Simulation summary

Within HISS, Sc4Sb3Se (space group #65) is found to have a density of electronic states g(E) within roughly 0.2 eV on either side of the Fermi level of 0.241 states/eV per atom, a G_Hill of 49.21 GPa, a modulus of elasticity (Hill average) of 121.7 GPa, a Voigt-Reuss-Hill Poisson ratio ν_VRH of 0.236, a longitudinal acoustic velocity (polycrystalline average) of 5.134 km/s and a vt (polycrystal) of 3.017 km/s. Within hybrid DFT (HSE06), Co2LuGe2 (space group #139) (-3% uniaxial deformation along [001]) is found to have a density of electronic states g(E) within roughly 0.2 eV on either side of the Fermi level of 0.225 states/eV per atom, a strain energy Es of 9.474 meV/atom and a uniaxial stress (tension positive) of -6.866 GPa. gamma-AlTi (space group #123) (-2% uniaxial deformation along [001]) was studied in DFT (PBEsol), where its density of electronic states g(E) within roughly 0.2 eV on either side of the Fermi level equals 0.900 states/eV per atom, its average Fermi velocity equals 3.676 10⁵ m/s, its strain energy Es equals 2.003 meV/atom and its uniaxial stress (tension positive) equals -2.001 GPa. Within r2SCAN-L, NbRuCuAl (space group F-43m) is found to have a density of electronic states g(E) within roughly 0.2 eV on either side of the Fermi level of 0.942 states/eV per atom and an average Fermi velocity of 2.506 10⁵ m/s. Cu2CdBaP2 (space group #164) was studied in DFT (LDA), where its density of electronic states g(E) within roughly 0.2 eV on either side of the Fermi level equals 0.089 states/eV per atom. Within SG4, InCu3 (space group #221) is found to have a density of electronic states g(E) within roughly 0.2 eV on either side of the Fermi level of 0.292 states/eV per atom, an average Fermi velocity of 11.26 10⁵ m/s, an intraband plasma frequency ωp (isotropic average) of 8.805 eV and a ⟨ρλ⟩ (orientational average) of 7.596 10⁻¹⁶ Ω m². TaBaN2 (space group #166) was studied in optB88-vdW, where its density of electronic states g(E) within roughly 0.2 eV on either side of the Fermi level equals 0.403 states/eV per atom, its average Fermi velocity equals 5.008 10⁵ m/s, its G_Hill equals 109.0 GPa, its modulus of elasticity (Hill average) equals 267.4 GPa, its elastic constant C11 equals 322.5 GPa and its elastic constant C12 equals 91.42 GPa. WP2 (space group #36) ([010], [100] shear strain component = +2.25%) was studied in r2SCAN-L, where its density of electronic states g(E) within roughly 0.2 eV on either side of the Fermi level equals 0.179 states/eV per atom. Within r2SCAN+D3(BJ), SnZrS2Te2 (space group Cm) is found to have a density of electronic states g(E) within roughly 0.2 eV on either side of the Fermi level of 0.180 states/eV per atom. AgCuMo6 (space group #200) was studied in DFT (PBEsol), where its density of electronic states g(E) within roughly 0.2 eV on either side of the Fermi level equals 0.806 states/eV per atom, its G_Hill equals 91.76 GPa, its modulus of elasticity (Hill average) equals 245.1 GPa, its elastic constant C11 equals 456.2 GPa, its elastic constant C12 equals 144.3 GPa and its elastic constant C44 equals 63.38 GPa. CuLa3Ge3 (space group #44) was studied in DFT (r2SCAN), where its density of electronic states g(E) within roughly 0.2 eV on either side of the Fermi level equals 0.785 states/eV per atom. Within HSE12s, FeSi-type AlPd ([110], [001] shear strain component = +2.25%) is found to have a density of electronic states g(E) within roughly 0.2 eV on either side of the Fermi level of 0.212 states/eV per atom, a strain energy Es of 1.800 meV/atom and a shear stress of 1.641 GPa. Mg2Ti4CN (space group P-3m1) was studied in rev-vdW-DF2, where its density of electronic states g(E) within roughly 0.2 eV on either side of the Fermi level equals 0.700 states/eV per atom. Within DFT (PBEsol), Sn4PdCo2 (space group #166) ((0001)-plane biaxial strain: +2.25%) is found to have a density of electronic states g(E) within roughly 0.2 eV on either side of the Fermi level of 0.668 states/eV per atom, a strain energy Es of 10.51 meV/atom and a mean in-plane normal stress in the tension-positive convention of 3.871 GPa. TiHfBS (space group #186) was studied in DFT (PBEsol), where its density of electronic states g(E) within roughly 0.2 eV on either side of the Fermi level equals 0.471 states/eV per atom, its G_Hill equals 118.0 GPa, its modulus of elasticity (Hill average) equals 284.5 GPa, its elastic constant C11 equals 289.1 GPa, its elastic constant C12 equals 89.54 GPa and its elastic constant C13 equals 94.12 GPa. Within AM05, Pt4VMnMo2 (space group #65) is found to have a density of electronic states g(E) within roughly 0.2 eV on either side of the Fermi level of 0.845 states/eV per atom, a spin polarisation of the electronic states near the Fermi level of 8.53 % and a largest single-site spin moment (m_max) of 2.963 μ_B. W3Ta (space group #129) was studied in DFT (r2SCAN), where its density of electronic states g(E) within roughly 0.2 eV on either side of the Fermi level equals 0.324 states/eV per atom. Mg6In2N (space group Fm-3m) was studied in r2SCAN+SOC, where its density of electronic states g(E) within roughly 0.2 eV on either side of the Fermi level equals 0.424 states/eV per atom. In2BNP2 (space group #8) (-2.25% uniaxial deformation along [001]) was studied in revTPSS, where its density of electronic states g(E) within roughly 0.2 eV on either side of the Fermi level equals 0.039 states/eV per atom. Hf4BN3 (space group #221) was studied in hybrid DFT (HSE06), where its density of electronic states g(E) within roughly 0.2 eV on either side of the Fermi level equals 0.240 states/eV per atom. Within r2SCAN+SOC, Hf2Ge (space group I4/mcm) (+1.5% uniaxial strain along [100]) (remark: doubtful) is found to have a density of electronic states g(E) within roughly 0.2 eV on either side of the Fermi level of 0.317 states/eV per atom. Fe2Sr3O5 (space group #71) (at p = 6 GPa) was studied in DFT (PBEsol), where its density of electronic states g(E) within roughly 0.2 eV on either side of the Fermi level equals 0.448 states/eV per atom, its spin polarisation of the electronic states near the Fermi level equals -68.92 % and its largest single-site spin moment (m_max) equals 2.133 μ_B. When Fe2Sr3O5 (Immm) is measured, the ordered moment is 2.76 μB (for Fe, at 1.4 K, by neutron diffraction, on a powder). Sn2Au2InAg (space group #160) was studied in mBEEF, where its density of electronic states g(E) within roughly 0.2 eV on either side of the Fermi level equals 0.309 states/eV per atom. Within DFT (r2SCAN), PtTa5 (space group #65) is found to have a density of electronic states g(E) within roughly 0.2 eV on either side of the Fermi level of 0.734 states/eV per atom.